formula & space group & system & method & remark & result & experimental value \\
\hline
ClHORb$_{2}$ & P2$_{1}$/m, #11 & - & HSEsol & - & mean atomic volume 23.4 Å³/atom & - \\
MoNb$_{2}$Ti & C2/m, #12 & - & SG4 & - & near-Fermi-level density of states (DOS, window half-width ≈ 0.2 eV) 1.305 states/eV per atom; mean magnitude of the group velocity on the Fermi surface 4.353 10⁵ m/s & - \\
Al$_{3}$CuRu$_{2}$ & P4/mmm, #123 & - & r²SCAN & - & theoretical electronic band gap 0.00 eV & - \\
BaO2 & Cmcm & - & DD-r2SCANH & - & theoretical electronic band gap 5.88 eV & - \\
Al$_{4}$As$_{2}$InP$_{3}$ & Imm2, #44 & (001) plane strained biaxially by -1.2% & r²SCAN & - & lowest ω$_{opt}$(Γ) (< 0 if imaginary) 67.83 1/cm & - \\
IrMnPtV & Pmmm, #47 & - & MACE-MPA-0 (machine-learned potential) & - & bulk modulus B 220 GPa & - \\
Ba$_{2}$Cl$_{6}$Sr & P-62m, #189 & sheared by +3% between the [1-100] and [0001] axes & PET-OMAD-S+D3(BJ) (machine-learned potential) & - & energy relative to the unstrained structure 1.651 meV/atom; shear component of the stress tensor 0.685 GPa & - \\
HfTe & P-6m2, #187 & at p = 2 GPa & HSE12s & - & mean atomic volume 22.8 Å³/atom & - \\
Zr2CrAu & Fm-3m & - & HSE & doubtful: a missing or small moment may come from starting with too little spin, or none & mean atomic volume 18.3 Å³/atom & - \\
IrNiSrZn & R3m, #160 & - & GGA-PBEsol & - & bulk modulus B 83 GPa & - \\
ilmenite-type GeO$_{3}$Zn & R-3, #148 & (0001) plane strained biaxially by -2.4% & HSE & - & theoretical electronic band gap 4.76 eV & - \\
Hf2PdSb3 & P-4m2 & - & r2SCAN+SOC & - & mean atomic volume 22.1 Å³/atom & - \\
AlAs$_{5}$Ga$_{2}$In$_{2}$ & I-4m2, #119 & - & HSE & - & theoretical E$_{g}$^dir 1.042 eV & - \\
B$_{2}$BaO$_{6}$Zr & R-3, #148 & - & GGA-PBEsol & without LO-TO splitting & ω$_{max}$(Γ) 1240 1/cm & - \\
As$_{3}$H$_{4}$PRa$_{4}$ & R3m, #160 & - & r²SCAN & - & harmonic mean of the directional hole effective masses 0.325 m_0; highest Gamma-point phonon wavenumber of the calculated cell 2212 1/cm; alloy formation enthalpy from the R3m parent compounds RaAsH and RaPH 1.738 meV/atom & - \\
GeN$_{8}$Sc$_{6}$Zn & P-42m, #111 & - & vdW-DF-C09 & doubtful: it includes the strain energy of another functional's geometry & E$_{f}$ -1.57 eV atom⁻¹ & - \\
In$_{3}$Y & P6$_{3}$/mmc, #194 & - & GGA-PBEsol & - & mean atomic volume 23.9 Å³/atom & In3Y (Pm-3m): volume 24.33 Å³/atom (diffraction) \\
Hf5ZrGa3N3 & Cm & - & GAM & - & E$_{f}$ -0.80 eV atom⁻¹ & - \\
CuNi$_{2}$Ru & P-6m2, #187 & uniaxially strained by -1.5% along [1-100] & LDA & - & near-Fermi-level density of states (DOS, window half-width ≈ 0.2 eV) 1.094 states/eV per atom; mean magnitude of the group velocity on the Fermi surface 3.162 10⁵ m/s & - \\
Sr3CaSe8 & P2 & - & TPSSh & - & theoretical electronic band gap 1.36 eV & - \\
Mn$_{4}$CP & I422 & - & SevenNet-l3i5 (machine-learned potential) & - & E$_{f}$ -0.11 eV atom⁻¹ & - \\
hcp Co & P6$_{3}$/mmc, #194 & uniaxially strained by +1% along [1-100] & EAM (force field) & without LO-TO splitting & ω$_{max}$(Γ) 361 1/cm & - \\
Y2C3N6 & C2/m & - & GW (G0W0@r2SCAN) & - & theoretical electronic band gap 4.17 eV & - \\
C$_{4}$Mo$_{3}$Ti$_{4}$Zr & R3m, #160 & - & HSE & - & near-Fermi-level density of states (DOS, window half-width ≈ 0.4 eV) 0.614 states/eV per atom & - \\